[optB86b-vdW] Mg2CdZn3S6 [P3m1]: electron band mass = 0.19 m_e
[DFT (r2SCAN)] RhCu2 [Immm]: mean atomic volume = 12.4 Å³ per atom
[PBEsol+D3(BJ)] B2 AuMg: mean atomic volume = 16.5 Å³ per atom [measured: volume = 17.48 Å³/atom (diffraction)]
[optB86b-vdW] Sc2TaNbGe2 [P-4m2]: mean atomic volume = 18.9 Å³ per atom